DFT results

β-InGaO<sub>3</sub>, (1 0 0)-oriented surface, d<sub>slab</sub> = 19.4 Å by PBE -> avg. NN distance r<sub>NN</sub> 1.927 Å, slab thickness between the outermost nuclei 17.27 Å, minimum nearest-neighbour distance 1.843 Å
B<sub>2</sub>NP (R3m), (11-20)-oriented surface, d<sub>slab</sub> = 8.7 Å by LAK -> electron affinity (EA) 4.29 eV
ordered W<sub>0.75</sub>Mo<sub>0.25</sub>S<sub>0.5</sub>Se<sub>1.5</sub> (P3m1), point defect V<sub>Se</sub>[0] (site 3 of 6), 36 atoms/cell by PBE+D3(BJ) -> theoretical max. energy gap near E<sub>F</sub> 0.422 eV, theoretical E<sub>LUMO</sub> − E<sub>HOMO</sub> 0.422 eV
HfZrMoN3 (P3m1), neutral Zr vacancy (site 1 of 2), 48-atom cell by LDA -> density of electronic states g(E) within roughly 0.4 eV on either side of the Fermi level 0.381 states/eV per atom
ordered CoAl<sub>0.75</sub>Ga<sub>0.25</sub> (Im-3m) by PBE -> density of electronic states g(E) within roughly 0.4 eV on either side of the Fermi level 0.482 states/eV per atom, Hill-averaged shear modulus G<sub>H</sub> 101.4 GPa, Young's modulus (Voigt–Reuss–Hill average) 256.1 GPa, highest Gamma-point phonon wavenumber of the calculated cell 373.9 1/cm, mixing enthalpy with respect to Pm-3m CoGa and Pm-3m CoAl -0.199 meV atom⁻¹, ν (Hill average) 0.263
ordered Mg<sub>0.5</sub>Zn<sub>0.5</sub>Se (R-3m), point defect V<sub>Mg</sub>[0], relative to the pure elements, supercell of 28 atoms by r2SCAN -> formation energy 4.03 eV
Y2AsBr3 (P4/mmm) by PBEsol -> density of electronic states g(E) within roughly 0.4 eV on either side of the Fermi level 0.246 states/eV per atom
ordered Hf<sub>0.6</sub>Zr<sub>0.4</sub>S<sub>2</sub> (C2/m), nanosheet, layer number N = 1 by r2SCAN+D3(BJ) -> electron affinity (EA) 5.20 eV
Li<sub>4</sub>PCl (R-3m), (11-20)-oriented surface, d<sub>slab</sub> = 8.4 Å by PBE (remark: doubtful: it includes the strain energy of another functional's geometry) -> γ<sub>surf</sub> 0.38 J m⁻²
InGa<sub>4</sub>AlSb<sub>6</sub> (P3m1), point defect Zn<sub>Ga</sub> (site 4 of 4), sublattice concentration 1/12 by PET-OMAD-S (machine-learned potential) -> substitutional energy 0.43 eV
C40 niobium disilicide (P6<sub>4</sub>22) by PBE -> theoretical bandgap 0.00 eV [measured: band gap 0 eV (a metal, no gap)]
SnSSe (P3m1), point defect As<sub>S</sub> (site 2 of 2), sublattice concentration 1/8 by PET-OMat-S (machine-learned potential) (remark: doubtful: it includes the strain energy of another functional's geometry) -> substitutional energy 1.55 eV